Simulation summary

We ran DFT (r2SCAN) on clinoenstatite (magnesium metasilicate) (space group P2₁/c) and found that its electron effective mass is 0.44 m_e.
We ran DFT (r2SCAN) on GaAlP2 (space group R3m) (on the lattice of GaAlAs2) (remark: without LO-TO splitting) and found that its highest zone-center phonon is 382 cm-1.
When barium zirconium hafnium oxide (Ba₃Zr₂HfO₉) (space group P4/mmm) is calculated with DFT (PBEsol), the electron effective mass is 0.49 m_e.
When WC-type vanadium monocarbide (+2% biaxial strain in the (0001) plane) is calculated with MACE-MPA-0 (machine-learned potential), the volume is 9.7 Å³/atom. As measured, unstrained VC (Fm-3m) has a volume of 9.14 Å³/atom (diffraction).
When ordered PbSe₀.₅Te₀.₅ (space group R3̄m) (at 0.5 GPa) is calculated with AM05, the volume is 31.4 Å³/atom.
When ordered GaP₀.₆As₀.₄ (space group R3m) is calculated with vdW-DF2, the hole mass (harmonic mean over directions) is 0.124 m_e.
When CoRuNi2 (space group C2/m) is calculated with PET-OMat-S (machine-learned potential), the lowest optical phonon at the zone centre (negative if imaginary) is 130.8 cm⁻¹.
We ran DFT (LDA) on SbBP2 (space group P-4m2) and found that its volume is 17.3 Å³/atom.
When intermetallic PtHgPb₄ (space group I422) is calculated with revPBE, the density of states within about 0.2 eV of the Fermi level is 0.411 states/eV per atom.
When TiO2 (space group Fd-3m) is calculated with DFT (PBEsol), the static dielectric constant is 7.1. Experimentally, TiO2 (phase not stated) has a static permittivity of 100 (same at 1 MHz).
When yttrium scandium indium nitride (Y₃Sc₂InN₆) (space group Cm) (+1% biaxial strain in the (001) plane) is calculated with DFT (PBEsol), the energy relative to the unstrained cell is 2.900 meV/atom and the mean in-plane stress, positive in tension is 3.684 GPa.
We ran SevenNet-0 (machine-learned potential) on GeC2O6 (space group C222) and found that its lowest optical phonon at the zone centre (negative if imaginary) is -223.5 cm⁻¹.
We ran WC on intermetallic WNi₂Al (space group Fm3̄m) (on the lattice of TiNi2Al) and found that its magnetic moment is 0.00 μB/atom.
We ran PBE+D3(BJ) on indium gallium sulfide (InGa₅S₆) (space group Cm) and found that its volume is 22.2 Å³/atom.
When PbZn4Se5 (space group I4/mmm) (at 3 GPa) is calculated with DFT (PBE), the change in volume is -4.553 %.
When Cd₃S₂Te (space group I4/mmm) is calculated with DFT (LDA), the volume is 21.6 Å³/atom.